Calculated properties

formula; space group; case; observed; theory; remark; result
AgCuGa2O4; P-6m2; -; -; EV93; doubtful; orientationally averaged effective hole mass (harmonic average) 4.952 m0
Co9FeNi2; P3m1; -; -; DFT (r2SCAN); without LO-TO splitting; highest Γ-point phonon frequency 310 cm⁻¹
AgC2Li; P-6m2; -; -; MACE-MPA-0 (machine-learned potential); -; "VRH shear modulus G 24.58 GPa; VRH-averaged elastic modulus E 65.22 GPa; elastic stiffness constant C11 72.90 GPa; elastic stiffness constant C12 47.11 GPa; elastic stiffness constant C13 9.81 GPa; elastic stiffness constant C33 364.8 GPa"
ordered ZrTa1.5Nb0.5N; P4mm; -1.6% (001) biaxial strain; -; PET-OMat-S (machine-learned potential); -; "strain energy 6.933 meV atom⁻¹; average in-plane stress (tensile positive) -4.542 GPa"
S3Sc2; Fddd; -1.2% (001) biaxial strain; unstrained S3Sc2 (Fddd): band gap 2.8 eV; DD-PBE0; -; calculated minimum direct energy gap 1.859 eV
AuCr3; Cmmm; -; -; SevenNet-0 (machine-learned potential); "not the ground state; doubtful: the cell is unstable against strain in DFT"; "VRH shear modulus G 56.57 GPa; VRH-averaged elastic modulus E 158.8 GPa; Poisson's ratio from the Hill-averaged bulk and shear moduli 0.404; v_L (polycrystal) 5.601 km/s; transverse elastic wave velocity in the polycrystal 2.251 km/s; Debye temperature from elastic constants 321.8 K"
W2MnPtNi2; P4mm; +1.6% biaxial strain in the (100) plane, other dimensions held; -; PET-OMat-S (machine-learned potential); -; "strain energy 4.128 meV atom⁻¹; average in-plane stress (tensile positive) 3.589 GPa"
Co2LaZn2; I4/mmm; constrained to the LaPt2Zn2 lattice; -; PBEsol+SOC; -; "DOS near E_F (about ±0.2 eV) 1.262 states/eV per atom; highest spin moment of any atom 1.055 μB; maximum on-site orbital magnetic moment (absolute value) 0.138 μB"
ordered EuMg0.5Zn0.5Al3; C222; +3% (100) biaxial strain, out-of-plane dimension fixed; -; DFT-PBEsol; -; "mean distance to the closest neighbouring atom 2.773 Å; minimum distance from Zn to its nearest neighbors 2.638 Å; first-shell Zn bond distance (max.) 2.638 Å"
O4PbSr3; Pm-3m; constrained to the Sr3CaO4 lattice; -; hybrid DFT (HSE06); -; calculated band-gap energy 2.0 eV
FeRh5; P4/mmm; under 15 GPa; -; rMS-RPBEl; not the ground state; "DOS near E_F (about ±0.2 eV) 1.086 states/eV per atom; spin polarization ratio near the Fermi energy 3.41 %; highest spin moment of any atom 2.522 μB"
O11Sc2Si4; P-1; under 3 GPa; -; DD-RSH-CAM; -; calculated band-gap energy 8.6 eV
TaNb3As2N2; Cm; at 1.5 GPa; -; HSEsol; -; calculated band-gap energy 0.0 eV
TaC; P63/mmc; started as NiAs type; TaC (Fm-3m): volume 11.04 Å³/atom (diffraction); LAK; -; average volume per atom 12 Å³/atom
LaRuSi2V; I-4m2; -; -; DFT (r2SCAN); -; "elastic stiffness constant C13 90.55 GPa; elastic stiffness constant C33 164.5 GPa; elastic stiffness constant C44 67.07 GPa; highest spin moment of any atom 1.217 μB; Poisson's ratio from the Hill-averaged bulk and shear moduli 0.301; v_L (polycrystal) 5.344 km/s"
BaRh2Sn; P63/mmc; -2% (10-10) biaxial strain; -; DFT (r2SCAN); -; "DOS near E_F (about ±0.2 eV) 0.614 states/eV per atom; strain energy 7.388 meV atom⁻¹; average in-plane stress (tensile positive) -2.473 GPa"